First-principles data

| formula | symmetry | case | observed | theory | remark | result |
|---|---|---|---|---|---|---|
| monoclinic Ir₃TiSc₂ | P2/m, monoclinic | - | - | AM05 | - | electronic density of states near the Fermi level (within about 0.4 eV) 0.579 states/eV per atom |
| monoclinic Y₃SbAsSe | C2, monoclinic | - | - | optB88-vdW | - | electronic density of states near the Fermi level (within about 0.4 eV) 0.316 states/eV per atom |
| MoCo2NiAl2 | I4mm | - | - | optPBE-vdW | - | electronic density of states near the Fermi level (within about 0.4 eV) 0.713 states/eV per atom; spin polarisation of the electronic states near the Fermi level 3.96 %; maximum local spin moment 0.553 μB; enthalpy of mixing ΔH_mix from the P4/mmm end members MoNi₃Al₂ and MoCo₃Al₂ 12.38 meV atom⁻¹ |
| triclinic HgZnPt₂Hf₂ | P1̄, triclinic | - | - | PBEsol | - | electronic density of states near the Fermi level (within about 0.4 eV) 0.410 states/eV per atom; maximum zone-centre vibrational frequency of the computational cell 203.6 cm-1 |
| monoclinic wolframite-type WCuO₄ | - | +3% biaxial strain in the (010) plane | unstrained WCuO4 (P-1): ordered moment = 0.67 μB (for Cu) | LDA | not the ground state | electronic density of states near the Fermi level (within about 0.4 eV) 0.279 states/eV per atom; spin polarisation of the electronic states near the Fermi level -14.38 %; maximum local spin moment 0.502 μB |
| orthorhombic NiPt₂Sc | Cmmm, orthorhombic | - | - | HSE06 | - | electronic density of states near the Fermi level (within about 0.4 eV) 0.197 states/eV per atom; spin polarisation of the electronic states near the Fermi level -36.13 %; maximum local spin moment 0.877 μB |
| tetragonal YTe₂ | P4/nmm, tetragonal | - | - | rev-vdW-DF2 | doubtful | electronic density of states near the Fermi level (within about 0.4 eV) 0.186 states/eV per atom |
| orthorhombic Bi₂Sr₂Se₇ | Imma, orthorhombic | - | - | PBEsol | - | electronic density of states near the Fermi level (within about 0.4 eV) 0.276 states/eV per atom |
| tetragonal AgCuTi₄Zr₆ | I4/mmm, tetragonal | - | - | PBEsol | - | electronic density of states near the Fermi level (within about 0.4 eV) 1.132 states/eV per atom |
| hexagonal GaZnCo₆Ge₄ | P6/mmm, hexagonal | - | - | HSE06 | doubtful: the cells may be in different spin or electronic states, so their differences needn't come from the stated change | electronic density of states near the Fermi level (within about 0.4 eV) 0.282 states/eV per atom; maximum local spin moment 1.383 μB |
| trigonal Sn₃Mg₃S₂Se₄ | P3̄m1, trigonal | - | - | MS-B86bl | - | electronic density of states near the Fermi level (within about 0.4 eV) 0.108 states/eV per atom |
| rhombohedral VMo₄ZrN₆ | R3, rhombohedral | - | - | LDA (VWN) | - | electronic density of states near the Fermi level (within about 0.4 eV) 0.572 states/eV per atom |
| tetragonal V₃NbSc₄Si₄ | I4̄2m, tetragonal | - | - | BEEF-vdW | doubtful: the cell isn't fully relaxed | electronic density of states near the Fermi level (within about 0.4 eV) 0.766 states/eV per atom; spin polarisation of the electronic states near the Fermi level 2.45 %; maximum local spin moment 0.234 μB |
| orthorhombic NbV₅C₂N₄ | Amm2, orthorhombic | - | - | optB86b-vdW | - | electronic density of states near the Fermi level (within about 0.4 eV) 0.367 states/eV per atom |
| trigonal Zr₆C | P3̄1m, trigonal | - | - | r2SCAN | - | electronic density of states near the Fermi level (within about 0.4 eV) 0.897 states/eV per atom; maximum zone-centre vibrational frequency of the computational cell 537.5 cm-1 |
| W3TiSe4Te4 | Pmm2 | - | - | PBEsol | - | electronic density of states near the Fermi level (within about 0.4 eV) 0.407 states/eV per atom |
| hexagonal VZrB₄ | P6/mmm, hexagonal | 1 + 1 superlattice | - | PBEsol+SOC | - | electronic density of states near the Fermi level (within about 0.4 eV) 0.331 states/eV per atom |
| cubic NiGe₂ | Fm3̄m, cubic | - | - | HISS | doubtful | electronic density of states near the Fermi level (within about 0.4 eV) 0.227 states/eV per atom |
| tetragonal Rh₂MoSi | P4/mmm, tetragonal | - | - | r2SCAN | - | electronic density of states near the Fermi level (within about 0.4 eV) 0.592 states/eV per atom; maximum zone-centre vibrational frequency of the computational cell 389.6 cm-1 |
| tetragonal CdTlIr₄Sr₄Si₂ | I4mm, tetragonal | - | - | r2SCAN | - | electronic density of states near the Fermi level (within about 0.4 eV) 0.380 states/eV per atom |
| orthorhombic RuCoMo₂W | Fmm2, orthorhombic | - | - | HSE06 | - | electronic density of states near the Fermi level (within about 0.4 eV) 0.617 states/eV per atom |
| InGe2 | C2/m | - | - | HISS | - | electronic density of states near the Fermi level (within about 0.4 eV) 0.382 states/eV per atom |
| monoclinic ZrTa₂CN₂ | Pm, monoclinic | - | - | r2SCAN | - | electronic density of states near the Fermi level (within about 0.4 eV) 0.424 states/eV per atom; maximum zone-centre vibrational frequency of the computational cell 725.5 cm-1 |
| triclinic PbSnGeCSi₈ | P1, triclinic | - | - | PBEsol | - | electronic density of states near the Fermi level (within about 0.4 eV) 0.153 states/eV per atom; maximum zone-centre vibrational frequency of the computational cell 703.1 cm-1; enthalpy of mixing ΔH_mix from the P1 end members SnPbGe₂Si₈ and SnPbC₂Si₈ 26.04 meV atom⁻¹ |
| tetragonal WMo₂Nb | P4/mmm, tetragonal | - | - | r2SCAN | - | electronic density of states near the Fermi level (within about 0.4 eV) 0.467 states/eV per atom; maximum zone-centre vibrational frequency of the computational cell 276.6 cm-1; enthalpy of mixing ΔH_mix from the P4/mmm end members NbW₃ and NbMo₃ -24.15 meV atom⁻¹ |
| monoclinic Bi₂Lu₃SbO₆ | C2/m, monoclinic | - | - | HSE06 | doubtful | electronic density of states near the Fermi level (within about 0.4 eV) 0.162 states/eV per atom |
| ZrMoSi2 | Pmc21 | - | - | r²SCAN+rVV10 | - | electronic density of states near the Fermi level (within about 0.4 eV) 0.605 states/eV per atom |
| tetragonal Zr₂Sc₈CdMg | I4/mmm, tetragonal | +1.6% biaxial strain in the (110) plane | - | HSE06 | - | electronic density of states near the Fermi level (within about 0.4 eV) 1.052 states/eV per atom; strain energy E_s 5.178 meV atom⁻¹; average in-plane normal stress (+ tensile, − compressive) 2.108 GPa |
| orthorhombic AlPt₂Ge | Pmc2₁, orthorhombic | - | - | r2SCAN | - | electronic density of states near the Fermi level (within about 0.4 eV) 0.221 states/eV per atom; Hill shear modulus 62.95 GPa; Hill-averaged Young's modulus 167.4 GPa; maximum zone-centre vibrational frequency of the computational cell 351.3 cm-1; VRH Poisson's ratio 0.330; polycrystalline longitudinal sound velocity 4.410 km/s |
| tetragonal AgSrF₄ | I4/mcm, tetragonal | - | - | SOGGA | - | electronic density of states near the Fermi level (within about 0.4 eV) 0.450 states/eV per atom |
| hexagonal AlPd₂Hf | P6₃/mmc, hexagonal | - | - | PBEsol | - | electronic density of states near the Fermi level (within about 0.4 eV) 0.508 states/eV per atom; Hill shear modulus 60.00 GPa; Hill-averaged Young's modulus 161.1 GPa; E − E(Fm3̄m) -4.89 meV atom⁻¹; VRH Poisson's ratio 0.342; polycrystalline longitudinal sound velocity 4.874 km/s |
| orthorhombic Au₂Pd₃Ca | Cmmm, orthorhombic | - | - | r²SCAN+SOC | - | electronic density of states near the Fermi level (within about 0.4 eV) 0.531 states/eV per atom |